In experiments on GeHfO4 (I41/a), the volume is 10.34 Å³/atom (diffraction). PBEsol predicts that cubic GeHfO₄ in #216 has a volume of 26 Å³ per atom.

PBEsol predicts that rhombohedral thallium aluminum phosphide (TlAlP₂) in #160 has a volume of 23 Å³ per atom.